{"compound": "K₂TaNbO₆", "space_group": "R3m", "system": "biaxially strained by -1.5% in the (112̄0) plane", "experiment": "unstrained KTa0.5Nb0.5O3 (alloy): band gap = 3.6 eV", "method": "r2SCAN meta-GGA", "calculated VBM–CBM gap [eV]": 2.4}
{"compound": "GaB₅As₆", "space_group": "Pmm2", "system": "ε_[001] = -3%, uniaxial", "method": "r2SCAN meta-GGA", "calculated E_g^dir [eV]": 0.550}
{"compound": "AuCu3-type ThSn₃", "system": "biaxially strained by -3% in the (001) plane", "method": "r2SCAN meta-GGA", "remark": "doubtful", "mean density of states in a window of roughly ±0.2 eV centred on E_F [states/eV per atom]": 0.632, "average v_F [10⁵ m/s]": 6.411, "E_strained − E_unstrained [meV atom⁻¹]": 9.690}
{"compound": "SrCdZnAs₂", "space_group": "P3m1", "method": "DFT (PBEsol)", "remark": "doubtful: the gap is so narrow that the bands may be crossed or inverted", "calculated VBM–CBM gap [eV]": 0.1}
{"compound": "Ti₂Ta₂Ni₂B", "space_group": "I4̄m2", "method": "DFT (PBE)", "average volume per atom [Å³ per atom]": 14}
{"compound": "CdZn₃S₄", "space_group": "P3m1", "system": "ε_[0001] = +2.4%, uniaxial", "method": "DFT (PBE)", "lowest Γ-point phonon frequency excluding acoustic modes (imaginary reported as negative) [cm-1]": 44.12, "direction-averaged optical dielectric constant": 6.030}
{"compound": "MnNiP2S6", "space_group": "C2", "method": "DFT (PBE)", "remark": "doubtful: it includes the strain energy of another functional's geometry", "formation energy per atom [eV atom⁻¹]": -0.3}
{"compound": "CuZn2O3", "space_group": "Imm2", "method": "DFT (PBE)", "magnetic moment [μB/atom]": 0.2}
{"compound": "Ge₃Si₅", "space_group": "Amm2", "system": "biaxially strained by +1.5% in the (001) plane", "method": "r2SCAN meta-GGA", "first-shell Ge bond distance (max.) [Å]": 2.421, "lattice strain Δd/d_0 of the (001) planes [%]": -1.085}
{"compound": "InGaO3", "space_group": "P63/mmc", "system": "+1.6% biaxial strain in the (0001) plane", "method": "WC", "reciprocal of the direction-averaged inverse hole effective mass [mₑ]": 1.532}
{"compound": "CSi2O6", "space_group": "C2", "method": "LDA+U", "effective mass of electrons [mₑ]": 0.57}
{"compound": "GeSe", "system": "nanosheet", "method": "DFT (PBEsol)", "VBM depth below vacuum [eV]": 4.3}
{"compound": "Cu2InGaSe4", "space_group": "I-4", "system": "+3% biaxial strain in the (100) plane", "method": "CHGNet 0.3.0 (machine-learned potential)", "average volume per atom [Å³ per atom]": 24}
{"compound": "CuAl", "space_group": "R-3m", "experiment": "CuAl (C2/m): volume = 14.03 Å³/atom (diffraction)", "method": "DFT-LDA", "average volume per atom [Å³ per atom]": 13}
{"compound": "ZrSi2", "space_group": "Fddd", "system": "-1.5% biaxial strain in the (001) plane", "method": "DFT (PBEsol)", "first-shell Zr bond distance (max.) [Å]": 2.910, "lattice strain Δd/d_0 of the (001) planes [%]": 0.450}
{"compound": "GeSb2Se2Te2", "system": "sheet, +2.4% biaxial strain in its plane", "method": "DFT (PBEsol)", "remark": "doubtful", "VBM depth below vacuum [eV]": 4.5}
{"compound": "Hf₃VC₂N₂", "space_group": "P3m1", "method": "DFT (PBEsol)", "mean density of states in a window of roughly ±0.2 eV centred on E_F [states/eV per atom]": 0.725}
{"compound": "MgAu₃", "space_group": "Pm3̄m", "method": "AM05", "remark": "doubtful", "average v_F [10⁵ m/s]": 11.12}
{"compound": "RuFe", "space_group": "Cmmm", "method": "SevenNet-l3i5 (machine-learned potential)", "K_0 [GPa]": 293}
{"compound": "VWSe₂Te₂", "space_group": "P3m1", "system": "with the lattice vectors of NbWSe₂Te₂", "method": "optB86b-vdW", "magnetic moment [μB/atom]": 0.1}
{"compound": "SnSi3", "space_group": "Fmm2", "system": "+2% uniaxial strain along [001]", "method": "DFT-LDA", "lowest Γ-point phonon frequency excluding acoustic modes (imaginary reported as negative) [cm-1]": 99.31}
{"compound": "LiBiZr₂O₆", "space_group": "C2/m", "method": "MACE-MPA-0 (machine-learned potential)", "formation energy per atom [eV atom⁻¹]": -2.6}
{"compound": "MnFeCo₂Ni₄", "space_group": "Pmm2", "system": "uniaxially strained by +1% along [001], zero transverse strain", "method": "PET-OMat-S (machine-learned potential)", "E_strained − E_unstrained [meV atom⁻¹]": 0.815, "tension-positive uniaxial stress [GPa]": 2.334}
{"compound": "CoPtCu", "space_group": "P3m1", "system": "with the lattice vectors of CoAgCu", "method": "DFT (PBEsol)", "mean density of states in a window of roughly ±0.4 eV centred on E_F [states/eV per atom]": 1.044, "maximum spin magnetic moment on a single atom [μ_B]": 1.788}
{"compound": "Na₃LiZn₂S₄", "space_group": "Imm2", "system": "uniaxially strained by +2.4% along [100], zero transverse strain", "method": "DFT (PBE)", "E_strained − E_unstrained [meV atom⁻¹]": 2.802, "tension-positive uniaxial stress [GPa]": 1.817}
{"compound": "HfSi₄CGe₄", "space_group": "R3m", "method": "rev-vdW-DF2", "average volume per atom [Å³ per atom]": 19}
{"compound": "Y2NiBiO7", "space_group": "Imma", "method": "PBE+U", "cell length a [Å]": 7.283, "lattice parameter b [Å]": 7.489, "c-axis length [Å]": 10.44}
{"compound": "TiMoSi₄", "space_group": "F222", "system": "uniaxially strained by +4.5% along [001], zero transverse strain", "method": "PET-OMat-S (machine-learned potential)", "E_strained − E_unstrained [meV atom⁻¹]": 31.88, "tension-positive uniaxial stress [GPa]": 15.29}
{"compound": "Ge₃Br₂I₄", "space_group": "P3̄m1", "system": "biaxially strained by -1% in the (0001) plane", "method": "HSE06@PBE", "calculated E_g^dir [eV]": 1.898}
{"compound": "LaYIn2O6", "space_group": "P3m1", "system": "at 9 GPa", "method": "r2SCAN meta-GGA", "average volume per atom [Å³ per atom]": 13}
{"compound": "FePtNi2", "space_group": "P-6m2", "system": "-1.2% uniaxial strain along [1-100]", "method": "AM05", "calculated VBM–CBM gap [eV]": 0.0}
{"compound": "SnF₄", "space_group": "I4/mmm", "system": "biaxially strained by -1.6% in the (001) plane", "method": "DFT-LDA", "calculated E_g^dir [eV]": 3.733}